compound; space group; system; method; result; experiment
CuBe4; I4/m; -; r²SCAN; "density 3.87 g/cm³; energy relative to competing phases 41 meV atom⁻¹; E_coh 3.87 eV/atom; DOS(E_F) 0.18 per eV per atom"; -
Cs9Sc(BO3)4; C2; -; r²SCAN; cell volume per atom 22.9 Å³/atom; -
VW3Se5S3; #160; -; r2SCAN+rVV10; ΔH_f -0.75 eV/atom; -
ScRu4Si3; #166; spin-orbit: if heavy; r²SCAN; "r2SCAN electron-phonon resistivity at 300 K in the lowest-resistivity direction, including any SOC correction 10.08 μΩ cm; maximum-to-minimum directional resistivity ratio from r2SCAN with any spin-orbit coupling correction 1.10; electrical resistivity due to phonon scattering at 77 K in the Ziman approximation, using r2SCAN with any correction for spin-orbit interaction 1.41 μΩ cm; (1/ρ)(dρ/dT) of the phonon-limited resistivity at 300 K in r2SCAN with any SOC correction 0.382 % per K; Drude relaxation time at 300 K (r2SCAN, with any spin-orbit correction) 26.8 fs; r²SCAN intraband plasma frequency with spin-orbit coupling correction, if any 4.19 eV"; -
thallium niobate; #99; -; HSE; calculated band gap 2.10 eV; -
Ti2Nb4SnTe; #47; -; r2SCAN+rVV10; ΔH_f -0.31 eV/atom; -
YCo4Ga; #65; (131)-oriented surface; r²SCAN; γ_surf 1.86 J m⁻²; -
ZnGaAlO4; #74; wavelength: 213, thickness: 1000, diameter: 30, bias: 2, gap: HSE06, bands: semilocal; a photodiode's simulation (drift-diffusion, with HSE06's gap and AMSET on r2SCAN's bands); "photodetector bandwidth 29.91 GHz; quantum efficiency η at λ = 213 nm 100 %; efficiency-bandwidth product 29.91 GHz; saturation current density J_sat 4636.5 A/cm²"; -
Tl3BSe3; #176; -; HSE; cell volume per atom 47.0 Å³/atom; Tl3BSe3 (P21/m): volume 27.18 Å³/atom (diffraction)
ZnBe3Se4; #121; -; r2SCAN with spin-orbit coupling; "spin-orbit split-off energy Δ_SO (r2SCAN) 0.411 eV; r²SCAN spin-splitting energy ΔE at the VBM 0.000 meV; linear-in-k spin-splitting parameter of the valence band edge from r²SCAN 0.00 eV Å; Rashba contribution to the spin texture at the valence band edge (r2SCAN) 0.00 %; r2SCAN spin splitting at the conduction band minimum 0.000 meV"; -
Be2SiS4; I-4; -; r²SCAN; cell volume per atom 16.9 Å³/atom; -
MgNiO2; #123; -; r2SCANh; cell volume per atom 9.1 Å³/atom; -